DFT results

Within rVV10, C22H12Se2 [P1] is found to have a direction-averaged hole mass mh (harmonic mean) of 1.569 m_0.
Within PBEsol, Al₂Ga₄SbPAs₄ [Cm] is found to have a direction-averaged hole mass mh (harmonic mean) of 0.132 m_0, a G_Hill of 40.40 GPa, an E_VRH of 101.3 GPa, a polycrystalline Poisson's ratio ν (Hill average) of 0.253 and an empirically predicted hardness HV of 6.100 GPa.
Within GAM, zinc-blende BeTe (uniaxial strain ε = +1.2% along [110]) is found to have a direction-averaged hole mass mh (harmonic mean) of 0.291 m_0, a strain energy per atom of 0.926 meV atom⁻¹ and an applied uniaxial stress (σ > 0 for tension) of 1.098 GPa.
Within TASK, C₅H₅NO₃S [P2₁/c] (pressure: 6 GPa) (remark: doubtful) is found to have a direction-averaged hole mass mh (harmonic mean) of 4.928 m_0.
Within r²SCAN, Zn₂SeO [P4̄m2] (remark: doubtful) is found to have a direction-averaged hole mass mh (harmonic mean) of 0.664 m_0.
keatite (SiO₂) [P4₃2₁2] (uniaxial strain ε = +1.5% along [001]) was studied in MVS (remark: doubtful), where its direction-averaged hole mass mh (harmonic mean) equals 2.866 m_0.
Within AK13, zinc actinium oxide (ZnAc₂O₄) [I4/mmm] (-0.5% equibiaxial strain in (001)) is found to have a direction-averaged hole mass mh (harmonic mean) of 0.760 m_0.
HfSiO4 [Cmmm] (on the lattice of TiSiO4) was studied in WC, where its direction-averaged hole mass mh (harmonic mean) equals 1.617 m_0.
TiSn₃S₇Se [R3m] (uniaxial strain ε = +1% along [0001]) was studied in r²SCAN (remark: doubtful), where its direction-averaged hole mass mh (harmonic mean) equals 1.006 m_0.
Within LDA, ordered Cd₀.₅Zn₀.₅PbO₂ [Imm2] (remark: doubtful) is found to have a direction-averaged hole mass mh (harmonic mean) of 1.388 m_0.
Within r²SCAN+D3(BJ), C10H6O2 [P-1] is found to have a direction-averaged hole mass mh (harmonic mean) of 1.633 m_0.
C₆H₈As₂ [P2₁/c] (pressure: 8 GPa) was studied in HLE17, where its direction-averaged hole mass mh (harmonic mean) equals 0.372 m_0.
Within rMGGAC, Ga₂Al₄P₃Sb₃ [P4̄m2] (-3.6% (001) biaxial strain, out-of-plane dimension fixed) is found to have a direction-averaged hole mass mh (harmonic mean) of 0.272 m_0.
Within r²SCAN, Li2O [Pnma] (+0.75% uniaxial strain along [001]) (remark: doubtful) is found to have a direction-averaged hole mass mh (harmonic mean) of 1.559 m_0.
Within LDA, delafossite CuAlO2 [R-3m] (+2% uniaxial strain along [0001]) (remark: doubtful) is found to have a direction-averaged hole mass mh (harmonic mean) of 1.793 m_0. Experiment gives unstrained CuAlO2 (delafossite 3R, R-3m) a hole mass of 0.6 m_e (single crystal, in the basal plane, 300 K, ARPES).
Within PBEsol, BaSiN₂O₈ [C2/m] (remark: doubtful) is found to have a direction-averaged hole mass mh (harmonic mean) of 2.076 m_0.
H3GaNF3 [Aem2] was studied in PBEsol (remark: doubtful), where its direction-averaged hole mass mh (harmonic mean) equals 4.261 m_0.
Within LDA (VWN), MgGeO₂ [I4mm] is found to have a direction-averaged hole mass mh (harmonic mean) of 1.021 m_0.
Within r²SCAN, CdZn₂SeTe₂ [P3m1] is found to have a direction-averaged hole mass mh (harmonic mean) of 0.250 m_0, a G_Hill of 20.82 GPa, an E_VRH of 54.70 GPa, an elastic stiffness coefficient c11 of 78.43 GPa and an elastic stiffness coefficient c12 of 33.08 GPa.
Within r²SCAN, ordered ZnS₀.₂₅Se₀.₅Te₀.₂₅ [C222] is found to have a direction-averaged hole mass mh (harmonic mean) of 0.337 m_0.
ordered Sc₀.₇₅In₀.₂₅N [C2/c] (+3% equibiaxial strain in (001)) was studied in PBEsol, where its direction-averaged hole mass mh (harmonic mean) equals 0.489 m_0, its strain energy per atom equals 27.37 meV atom⁻¹ and its average in-plane stress (tensile positive) equals 12.29 GPa.
hemusite (Cu₆SnMoS₈) was studied in r²SCAN, where its direction-averaged hole mass mh (harmonic mean) equals 0.521 m_0.
Within r²SCAN, Sr₂ZrO₂Se₂ [I4/mmm] is found to have a direction-averaged hole mass mh (harmonic mean) of 0.445 m_0 and a median photon energy hν for optical transitions of 6.421 eV.
Within rev-vdW-DF2, C2H6Cl5SeTa [Cmc21] is found to have a direction-averaged hole mass mh (harmonic mean) of 5.830 m_0.